Simulation summary

bcc indium metal | BLYP | volume per atom 32 Å³ per atom [experimental value: In (I4/mmm): volume 26.14 Å³/atom (diffraction)]
AlVGe2 (R3m), at 5 GPa | DFT-PBEsol (remark: doubtful) | DOS within ~0.2 eV of E$_F$ 0.648 states/eV per atom
CrF$_7$LiNa$_2$ (Ima2) | DFT-r2SCAN | highest spin magnetic moment among all atomic sites 1.980 μB
Co$_3$Mn (Pm$\bar{3}$m) | DFT-r2SCAN | DOS within ~0.2 eV of E$_F$ 0.738 states/eV per atom | Fermi-surface average of v$_F$ 3.326 10⁵ m/s | spin polarization near the Fermi level -59.22 % | highest spin magnetic moment among all atomic sites 3.559 μB [experimental value: Co0.75Mn0.25 (alloy, Fm-3m): ordered moment 0.6 μB (for Co, average moment)]
skutterudite iridium triantimonide | PET-OMAD-S (machine-learned potential) | bulk modulus 100 GPa [experimental value: bulk modulus 105 GPa (skutterudite, powder, 298 K, Birch fit below 10 GPa, B0' fixed at 6, high-pressure XRD)]
NbO$_6$RuSr$_2$ (C2/m) | DFT-PBEsol | DOS within ~0.2 eV of E$_F$ 0.332 states/eV per atom | spin polarization near the Fermi level -76.13 % | highest spin magnetic moment among all atomic sites 0.577 μB
As$_4$BGaIn$_2$ (I$\bar{4}$), -2% biaxial strain in the (100) plane | DFT-PBEsol | volume per atom 22 Å³ per atom
C$_6$GeSi$_5$ (Cm) | HSE06@PBE | calculated energy band gap 2.3 eV
S$_3$SeW$_2$ (P3m1), +1% biaxial strain in the (0001) plane | PBE+D3(BJ) | perpendicular strain ε$_⊥$ along the (0001) normal -0.331 %
AsHfI (P3m1), -2% biaxial strain in the (0001) plane | DFT-HSE06 | calculated energy band gap 1.8 eV
N$_2$TaTi (Pmm2) | DFT-PBE | DOS within ~0.4 eV of E$_F$ 0.577 states/eV per atom | highest spin magnetic moment among all atomic sites 0.002 μB | relative energy vs. the Imm2 ordering with 62% heteroatomic pairs 14.30 meV atom⁻¹
Ba$_2$FSb (P4/mmm) | DFT-PBEsol | volume per atom 34 Å³ per atom